formula, symmetry, case, functional, remark, magnetic moment per atom [μ_B/atom], measured
antiperovskite Mn3GaC, "Pm-3m, no. 221", lattice parameters set to Mn3AlC values, r2SCAN, -, 1.59, "unstrained Mn3GaC (cubic perovskite, Pm-3m): saturation moment per atom = 0.852 μB (ferromagnetic cubic phase)"
yttrium nickel boride Y3NiB4, "Immm, no. 71", -, PBE, -, 0.00, -
intermetallic MoCo2, "Fd-3m, no. 227", "+2.4% (001) biaxial strain, out-of-plane dimension fixed", rev-vdW-DF2, -, 0.55, -
iron palladium boride Fe7PdB4, "Amm2, no. 38", at 2.5 GPa, r2SCAN, -, 1.36, -
intermetallic EuFe9Ga2, "I41/amd, no. 141", -, PBE+U, -, 1.13, -
bismuth ruthenium iron oxide Bi2RuFeO6, "Pmm2, no. 25", -, LDA, doubtful, 0.33, -
FeCo, R-3m, -, PW91, -, 2.01, Fe0.5Co0.5 (Pm-3m): saturation moment per atom = 2.42 μB (magnetization)
chromium nitride CrN, "I4/mmm, no. 139", +1.2% isotropic strain within the (001) plane, PW91, -, 0.00, -
intermetallic HfCo3, "R-3m, no. 166", -, PBEsol, -, 0.68, "HfCo3 (C15, Fd-3m): saturation moment per atom = 0.09 μB"
intermetallic PtCo2Ni, "P3m1, no. 156", -, PBE, -, 1.10, -
intermetallic CoCuAl2, "P4/mmm, no. 123", uniaxial [001] strain of -3%, PBE, -, 0.12, -
lead iron niobium oxide Pb2FeNbO6, "P4/mmm, no. 123", -, PBEsol, -, 0.33, -
intermetallic CrNi6Al, "P4/mmm, no. 123", -, revPBE, -, 0.17, -
ordered CoSi0.5Ge0.5, "P4/mmm, no. 123", -, vdW-DF2, -, 0.34, -
intermetallic Ni2Co5Pt3, "P3m1, no. 156", -, PBE, -, 1.09, -
lanthanum yttrium vanadium oxide LaYV2O6, "P-3m1, no. 164", ferromagnetic (0001) sheets with alternating magnetization, HSE06, -, 0.00, -
intermetallic Ta2Mo2Co11Ni, "Amm2, no. 38", -, PBE, -, 0.16, -
lead zinc vanadium oxide Pb2ZnV2O8, "Cmce, no. 64", -, r2SCAN, -, 0.00, -
copper manganese phosphide CuMnP, "P4/nmm, no. 129", uniaxial [100] strain of -1.2%, WC, -, 0.00, -
iron bismuth selenide FeBi2Se4, -, "two-dimensional (2D) nanosheet, in-plane εxx = εyy = +3%", revPBE, -, 0.57, -
nickel vanadium arsenide NiVAs2, "Pmn21, no. 31", -, r2SCAN, -, 0.27, -
AuCuMn2Sb2, Cm, +1% uniaxial strain along [001], PBE, -, 0.00, -
intermetallic Fe3CoPdNi, "Amm2, no. 38", -, PBEsol, -, 1.75, -
Sr2MnO3Cl, "P4/nmm, no. 129", FM, rSCAN, -, 0.57, -
ZrVCN, "P4/mmm, no. 123", lattice parameters set to ZrNbCN values, PBEsol, doubtful, 0.13, -
cobalt copper oxide CoCu4O5, "P3m1, no. 156", -, LDA, -, 0.27, -
iron manganese boride FeMnB2, "Amm2, no. 38", -, r2SCAN, -, 1.05, "FeMnB2 (alloy, Pnma): saturation moment per atom = 0.6816 μB (magnetometry)"
CrAsBr, "P-6m2, no. 187", lattice parameters set to MoAsBr values, rev-vdW-DF2, -, 0.46, -
titanium vanadium oxide TiVO4, "Cmmm, no. 65", uniaxial [010] strain of -3%, RPBE, -, 0.17, -
intermetallic TiIn, "Pm-3m, no. 221", lattice parameters set to HfIn values, PBEsol, -, 0.40, -
vanadium platinum silicide VPtSi, "F-43m, no. 216", -, LDA, -, 0.31, -
Fe4Co3Pt, Cmmm, -, PBE, -, 2.13, -